Simulation summary

r²SCAN-L gives Pd5SnSi (P4/mmm) a density of electronic states g(E) within roughly 0.4 eV on either side of the Fermi level of 0.211 states/eV per atom.

MACE-MPA-0 (machine-learned potential) gives LaZn3Si (I4mm) (remark: without LO-TO splitting) a highest-frequency Γ mode without LO–TO splitting of 303 1/cm.

HSE12s gives a (100)-oriented SrPtAgGa2 surface (P4/nmm) (film 8.8 angstroms in thickness) (remark: doubtful: it includes the strain energy of another functional's geometry) a surface energy γ of 0.90 J/m^2.

TM predicts that a (100)-oriented IrCo2 surface (C2/m) (film 8.9 angstroms in thickness) (remark: doubtful: it includes the strain energy of another functional's geometry) has a surface energy γ of 3.31 J/m^2.

r2SCAN predicts that a Zn-on-Ag substitution (ZnAg) in Hf3Mn2Ag (P4/mmm) (substituted fraction x = 1/4) has a unit cell dimension a of 3.167 Å, a unit-cell edge length c of 10.04 Å, a mean distance between the dopant and its 14 nearest neighbours of 3.085 Å and a per-atom volume change ΔV/V_0 of -0.776 %.

r2SCAN gives Ni2Si (Pmmn) a density of electronic states g(E) within roughly 0.4 eV on either side of the Fermi level of 0.413 states/eV per atom.

LDA predicts that a (100)-oriented orthorhombic LuGaO3 surface (film 11.0 angstroms in thickness) (remark: doubtful: it includes the strain energy of another functional's geometry) has a surface energy γ of 1.69 J/m^2.

PBEsol gives Pd4Pt4SiGe3 (I4mm) a density of electronic states g(E) within roughly 0.4 eV on either side of the Fermi level of 0.194 states/eV per atom, an arithmetic mean of the Voigt and Reuss shear moduli of 27.79 GPa, a Young's modulus (Voigt–Reuss–Hill average) of 79.46 GPa, a highest Γ-point phonon frequency of the simulation cell of 406.1 1/cm, an enthalpy of mixing ΔH_mix from the P4/nmm end members PdPtGe and PdPtSi of 1.243 meV/atom and a Hill-averaged Poisson ratio of 0.430.

r2SCAN predicts that the (10-10) surface of TaFeGe (P-62m) (21.4 Å film) has a calculated band-gap energy of 0.00 eV.

r²SCAN+SOC predicts that the (001) surface of SrPt4Ga2 (P42/mnm) (8.0 Å film) (remark: doubtful: it includes the strain energy of another functional's geometry) has a surface energy γ of 1.49 J/m^2.

HSE06 predicts that a (11-20)-oriented HfTiAsP surface (P-3m1) (film 5.4 angstroms in thickness) has a density of electronic states g(E) within roughly 0.2 eV on either side of the Fermi level of 0.317 states/eV per atom.

HSE06 predicts that a (100)-oriented Cd4ZnTe5 surface (I-4) (film 5.1 angstroms in thickness) has an ionization potential (IP) of 5.83 eV.

SG4 gives a (110)-oriented Mg5Ag4Cu surface (P4/mmm) (film 9.1 angstroms in thickness) a density of electronic states g(E) within roughly 0.2 eV on either side of the Fermi level of 0.406 states/eV per atom.

HSE06 gives a neutral V vacancy in VZn3Ga3 (R-3m) (28-atom cell, from the pure elements) (remark: doubtful: it includes the strain energy of another functional's geometry) a defect formation energy of 2.49 eV.

r²SCAN+rVV10 gives a (001)-oriented RbTiSe2 surface (C2/c) (film 5.5 angstroms in thickness) (remark: doubtful: it includes the strain energy of another functional's geometry) a surface energy γ of 0.69 J/m^2.

When Sr2SnO4 (Cmce) is measured, the optical gap is 4.6 eV (roughly, at an unstated temperature, by optical absorption). r2SCAN gives Sr2SnO4 (Cmce) a calculated max. energy gap near E_F of 3.671 eV and a calculated ε(lowest unoccupied) − ε(highest occupied) of 3.671 eV.

rVV10 predicts that an As-on-Sn substitution (AsSn) (6-fold site) in Sn3F8 (P21/c) (substituted fraction x = 1/12) (remark: doubtful: the cell isn't fully relaxed) has a total spin moment m_s of the cell of 1 μ_B and a maximum spin magnetic moment on a single atom of 0.214 μ_B.

HSE06 predicts that a (11-20)-oriented CsPbTlBr6 surface (P312) (film 7.5 angstroms in thickness) has an electron affinity of 4.43 eV.

PBEsol predicts that Bi substituting for Pt in Rb2PtTe2 (C2/m) (1 in 7) has a total spin moment m_s of the cell of 1 μ_B and a maximum spin magnetic moment on a single atom of 0.250 μ_B.

HSE06 predicts that neutral interstitial Co (Co_i) in Y2Co2Ga (P4/mbm) (simulation box of 30 atoms) has a density of electronic states g(E) within roughly 0.4 eV on either side of the Fermi level of 0.418 states/eV per atom, a DOS spin polarization near E_F of -11.91 %, a total spin moment m_s of the cell of 16.45 μ_B and a maximum spin magnetic moment on a single atom of 1.884 μ_B.

HSE06 predicts that a (110)-oriented LiCdBO3 surface (P-1) (film 13.1 angstroms in thickness) has an electron affinity of 2.17 eV.

DD-RSH-CAM gives an In-on-Sc substitution (InSc) in RbScGeBr6 (P312) (substituted fraction x = 1/6) a calculated max. energy gap near E_F of 4.561 eV and a calculated ε(lowest unoccupied) − ε(highest occupied) of 4.561 eV.

r2SCAN gives the (110) surface of TaNbVW (F-43m) (11.2 Å film) a surface energy γ of 2.67 J/m^2.

PBEsol+DMFT gives a (100)-oriented LaRhNiSnAs surface (P4/nmm) (film 4.3 angstroms in thickness) a maximum PM-phase persistent d-shell moment of 0.081 μ_B, a maximum equal-time d-shell moment of 1.197 μ_B and a quasiparticle mass enhancement factor m*/m_b of 1.127.

r2SCAN gives VZnCd2Ga3 (C2/m) a heat of formation of 0.00 eV per atom.

LC-ωPBE predicts that a neutral vanadium vacancy (Vac_V) in MgV2Cl6 (C2/m) (simulation box of 27 atoms) (remark: not the ground state; doubtful) has a calculated max. energy gap near E_F of 5.712 eV and a calculated ε(lowest unoccupied) − ε(highest occupied) of 5.712 eV.

r2SCAN predicts that a (100)-oriented Ba2GaSnAs surface (P21/m) (film 7.5 angstroms in thickness) has an electron affinity of 2.89 eV.

r²SCAN+D4+SOC predicts that CaLa2Ag6 (P6/mmm) has a density of electronic states g(E) within roughly 0.4 eV on either side of the Fermi level of 0.648 states/eV per atom.

r2SCAN gives a neutral I vacancy (VI) (site 2 of 2) in LaBrI2 (P21/m) (relative to the pure elements, supercell of 32 atoms) a defect formation energy of 3.11 eV.

PBEsol predicts that SmTlS2 (R-3m) has a density of electronic states g(E) within roughly 0.2 eV on either side of the Fermi level of 2.199 states/eV per atom, a mean Fermi velocity ⟨v_F⟩ of 0.600 10⁵ m/s, a DOS spin polarization near E_F of 97.39 % and a maximum spin magnetic moment on a single atom of 5.252 μ_B.

r²SCAN+rVV10 gives the (001) surface of Pb2RuBiO6 (P21/c) (16.6 Å film) (remark: not the ground state) an electron affinity of 4.14 eV.

HSE06 gives the (100) surface of Be3ZnO4 (I-42m) (10.0 Å film) an electron affinity of 5.69 eV.